Compound	Space group	Functional	Calculated energy gap [eV]	measured
chalcopyrite NaPN$_2$	-	PBE0	6.93	-
K$_2$ZnGeSe$_4$	#82	DD-r2SCANH with spin-orbit coupling	3.22	-
AuAlO2	R-3m	G0W0 with spin-orbit coupling	1.72	-
MgHg$_2$Cd$_3$Zn$_2$	#38	r²SCAN	0.00	-
InCl	#63	vdW-DF-cx	0.98	-
CaBeSiO$_4$	#82	HSE06	7.37	-
Zn4Ge3Mo3O16	Pmc21	HSE06	3.08	-
wurtzite LiBr	P63mc	HSE06	6.22	LiBr (Fm-3m): band gap 7.6 eV
Na$_2$NiIrH$_6$	#225	r²SCAN	0.00	-
NaAgBr$_2$	#123	r²SCAN	1.57	-
TiO$_2$	#162	HSE06	3.38	TiO2 (phase not stated): band gap 3.2 eV (bulk)
ilmenite-type TiSnO3	R-3	HSE06	2.04	band gap 1.82 eV (powder, diffuse reflectance)
Br$_2$O	#141	r2SCAN+D4	0.49	-
SrBi$_2$O$_6$	#162	DD-r2SCANH with spin-orbit coupling	3.76	optical gap 2.0 eV (diffuse reflectance)
RbAuBr$_3$	#12	HSE06	0.76	-
Li$_2$MnF$_5$	#15	r2SCAN+U	2.35	-
NbOBr2F	Imm2	rev-vdW-DF2	1.35	-
Ag2CdI4	I-42m	DD-r2SCANH with spin-orbit coupling	3.30	-
RbSH	P4/nmm	r2SCAN+rVV10	3.26	-
K$_2$TiO$_3$	#63	HSE06	5.28	-
SrCaSn2O6	R3	DD-r2SCANH with spin-orbit coupling	6.01	-
SrPd$_4$B	#62	r²SCAN	0.00	-
Bi$_2$ICl	#12	HSE06	1.24	-
K2HgI2F2	I4/mmm	DD-r2SCANH with spin-orbit coupling	3.90	-